Computed values

LDA run on ordered Al₀.₇₅In₀.₂₅N in Pm3̄m, carbon replacing nitrogen (CN) (next to 6 Al), 3.12% C finished: theoretical largest spacing between adjacent energy levels near the Fermi level = 2.107 eV, theoretical E_LUMO − E_HOMO = 0.000 eV
PBE0 run on TiSi5C6 in P3m1 finished: theoretical largest spacing between adjacent energy levels near the Fermi level = 2.295 eV, theoretical E_LUMO − E_HOMO = 2.295 eV
HSE06 run on ordered Cd₀.₅Zn₀.₅S in Cmc2₁, antimony replacing cadmium (SbCd), under -2% of biaxial strain in the (10-10) plane (on the ordered crystal's own axes), 12.5% Sb finished: theoretical largest spacing between adjacent energy levels near the Fermi level = 1.334 eV, theoretical E_LUMO − E_HOMO = 0.000 eV, total magnetization of the cell = 0.997 Bohr magnetons, max. atomic spin moment ms = 0.281 Bohr magnetons
LDA run on ordered Sn₀.₁₂₅Si₀.₈₇₅C in Cm, phosphorus replacing carbon (PC) (site 3 of 8), 1 in 16 finished: theoretical largest spacing between adjacent energy levels near the Fermi level = 0.848 eV, theoretical E_LUMO − E_HOMO = 0.000 eV
vdW-DF-C09 run on ScGaAlInO₆ in R3, silicon replacing aluminum (SiAl), 1 in 4 finished: theoretical largest spacing between adjacent energy levels near the Fermi level = 3.078 eV, theoretical E_LUMO − E_HOMO = 0.000 eV
HSE06@PBE run on zinc aluminum selenide in I4̄, germanium replacing aluminum (GeAl) (site 1 of 2), 1 in 10 finished: theoretical largest spacing between adjacent energy levels near the Fermi level = 1.507 eV, theoretical E_LUMO − E_HOMO = 0.584 eV, total magnetization of the cell = 0.990 Bohr magnetons, max. atomic spin moment ms = 0.120 Bohr magnetons; vs measured: undoped ZnAl2Se4 (I-4): band gap 3.5 eV (single crystal, 298 K)
r2SCAN run on In₂GaP₃ in P3m1 finished: theoretical largest spacing between adjacent energy levels near the Fermi level = 0.945 eV, theoretical E_LUMO − E_HOMO = 0.945 eV
PBEsol run on ordered Mg₀.₂Zn₀.₈O in I4̄m2, chlorine replacing oxygen (ClO) (site 3 of 3), 20% Cl finished: theoretical largest spacing between adjacent energy levels near the Fermi level = 0.997 eV, theoretical E_LUMO − E_HOMO = 0.000 eV; vs measured: Mg0.2Zn0.8O (wurtzite, P63mc): band gap 3.58 eV (film, 300 K, UV-Vis transmittance and reflectance)
PBE0@PBE run on Cs₂Na₂TeS in P4mm finished: theoretical largest spacing between adjacent energy levels near the Fermi level = 3.518 eV, theoretical E_LUMO − E_HOMO = 3.518 eV
HSE06@PBE run on stannous metaphosphate in R3 (remark: doubtful) finished: theoretical largest spacing between adjacent energy levels near the Fermi level = 3.018 eV
HSE06@PBE run on Ga₄P₂AsSb in I4̄, neutral antimony-on-phosphorus antisite (SbP) (site 2 of 2), 32-atom cell finished: theoretical largest spacing between adjacent energy levels near the Fermi level = 1.387 eV, theoretical E_LUMO − E_HOMO = 1.387 eV
HSE06@PBE run on 2H-indium(II) selenide in P6₃/mmc, neutral interstitial oxygen atom (Oᵢ), under -4.5% of biaxial strain in the (0001) plane, 32-atom cell finished: theoretical largest spacing between adjacent energy levels near the Fermi level = 1.581 eV, theoretical E_LUMO − E_HOMO = 1.581 eV; vs measured: InSe (P63/mmc): band gap 1.34 eV (as the energy of the lowest free exciton, at 17 K, by optical absorption, on a single crystal)
HSE06@PBE run on alpha-AlF3 in R-3c, Ga substituting for Al, 1 in 8 finished: theoretical largest spacing between adjacent energy levels near the Fermi level = 9.460 eV, theoretical E_LUMO − E_HOMO = 9.460 eV; vs measured: undoped AlF3 (R-3c): band gap 11.0 eV (approximate value)
r2SCAN run on Si₃Ge₂Sn in P3m1, under +1% of biaxial strain in the (0001) plane (on the ordered crystal's own axes) finished: theoretical largest spacing between adjacent energy levels near the Fermi level = 0.352 eV, theoretical E_LUMO − E_HOMO = 0.352 eV
PBE+D3 run on CuAu-ordered In₀.₅Al₀.₅As, neutral arsenic vacancy (VAs), under +2% of biaxial strain in the (001) plane, 32-atom cell finished: theoretical largest spacing between adjacent energy levels near the Fermi level = 0.901 eV, theoretical E_LUMO − E_HOMO = 0.000 eV
revPBE run on Sr₂ZnP₂ in C2/c finished: theoretical largest spacing between adjacent energy levels near the Fermi level = 0.919 eV, theoretical E_LUMO − E_HOMO = 0.919 eV